Experiment gives HoCoO3 (Pnma) a volume of 10.27 Å³/atom (diffraction).
Task: estimate the PBE+D3 result for perovskite holmium orthocobaltite.
Answer: mean atomic volume 10.2 Å³/atom

Measurements on CaSe (Fm-3m) find a smallest direct gap of 4.9 eV.
Q: What does HSE06 give for B1 calcium monoselenide (after r2SCAN+rVV10 structural relaxation)?
A: The calculated smallest direct gap is 4.01 eV.

Experiment gives TeI4 (phase not stated) a formation enthalpy of -42.16 kJ/mol (298.15 K, e.m.f.).
Q: What does r²SCAN+D4 give for tellurium(IV) iodide [I4_1/amd]?
A: The E_form is -0.13 eV/atom.

Experimentally, TaN (P6/mmm) has a volume of 11.31 Å³/atom (diffraction).
Task: estimate the MS2 result for δ-tantalum(III) nitride.
Answer: mean atomic volume 10.5 Å³/atom

Task: estimate the revPBE+D3 result for orthorhombic Sb2Se3 [Pnma] (remark: the highest of several in any direction).
Answer: LO phonon frequency at Γ 215 cm^-1

In experiments on Ag2 Sc1 (I4/mmm), a = 3.519, c = 8.992 Å (MoSi2 type).
Task: estimate the revPBE+D3 result for Ag2 Sc1 [I4/mmm].
Answer: lattice constant a 3.479 Å and lattice parameter c 8.798 Å

When KAg2SbS4 (I-42m) is measured, a = 6.886, c = 8.438 Å (diffraction).
Q: What does LDA give for KAg2SbS4 [I-42m]?
A: The lattice constant a is 6.624 Å and the lattice parameter c is 8.604 Å.

Task: estimate the BEEF-vdW result for L12 TaRh3 [Pm-3m].
Answer: magnetic moment per atom 0.00 μB/atom